Simulation summary

[PBEsol] Co2Mn in No. 140: average volume per atom = 10.9 Å³/atom
[PET-MAD-S 1.6 (machine-learned potential)] BaY2Zr in No. 187: average volume per atom = 34.0 Å³/atom
[PET-OMat-S (machine-learned potential)] X1-lutetium orthosilicate: average volume per atom = 12.3 Å³/atom [expt.: volume = 12.04 Å³/atom (diffraction)]
[PET-OMAD-S (machine-learned potential)] Al2GaP2As in No. 156, +1.5% equibiaxial strain in (10-10): average volume per atom = 21.6 Å³/atom
[r2SCAN] GaAl3N4 in No. 8, P3m1 configuration: average volume per atom = 10.6 Å³/atom
[PBE] Ti2SiGe in Pmmm, +3% biaxial strain in the (001) plane: average volume per atom = 15.6 Å³/atom
[LDA] cubic NaTaO3 in Pm-3m, at 16 GPa: average volume per atom = 11.3 Å³/atom [expt.: NaTaO3 (Pm-3m) at ambient pressure: volume = 12.15 Å³/atom (diffraction)]
[PBE] HfZrNb2O8 in No. 25, +1.5% equibiaxial strain in (001): average volume per atom = 11.3 Å³/atom
[revTPSS] orthorhombic tridymite (silicon dioxide) in No. 20: average volume per atom = 15.7 Å³/atom [expt.: volume = 15.08 Å³/atom (diffraction)]
[PET-MAD-S 1.6 (machine-learned potential)] Pb6PAs3 in No. 166: average volume per atom = 33.2 Å³/atom
[r2SCAN] MgPbZn2Te4 in No. 115: average volume per atom = 34.0 Å³/atom
[PET-OMat-S (machine-learned potential)] CdHgTe2 in No. 160: average volume per atom = 36.7 Å³/atom
[r2SCAN] SnGe in Pmna, +0.5% biaxial strain in the (001) plane: average volume per atom = 28.8 Å³/atom
[r2SCAN+rVV10] zinc hexafluorostannate in No. 6, -1.5% equibiaxial strain in (100): average volume per atom = 12.2 Å³/atom [expt.: unstrained ZnSnF6 (R-3): volume = 13.55 Å³/atom (diffraction)]
[rigid-ion Morse (force field)] Mg3Zn2O5 in R-3m, +3% uniaxial strain along [0001]: average volume per atom = 9.5 Å³/atom
[PET-MAD-S 1.6+D3(BJ) (machine-learned potential)] Li2SrHfGe2 in P-62m, -2.4% uniaxial strain along [11-20]: average volume per atom = 19.5 Å³/atom
[SevenNet-0 (machine-learned potential)] carbon in No. 227: average volume per atom = 5.7 Å³/atom [expt.: volume = 5.67 Å³/atom (diffraction)]
[PBE] Ga2CO in P3m1: average volume per atom = 12.8 Å³/atom
[EAM (force field)] hexagonal Laves phase TaFe2: average volume per atom = 13.0 Å³/atom
[PBEsol] LaCu2 in No. 191: average volume per atom = 19.8 Å³/atom [expt.: volume = 20.76 Å³/atom (diffraction)]
[PET-OMat-S (machine-learned potential)] RhAl3 in No. 123: average volume per atom = 15.3 Å³/atom
[PBE] Mg6SiSnGe in No. 44: average volume per atom = 23.2 Å³/atom
[PBEsol] MnFeNiO4 in No. 74, uniaxial strain ε = +0.8% along [100]: average volume per atom = 9.9 Å³/atom
[GFN1-xTB (tight binding)] Sn2PbSi5 in No. 35, +2% equibiaxial strain in (001): average volume per atom = 26.0 Å³/atom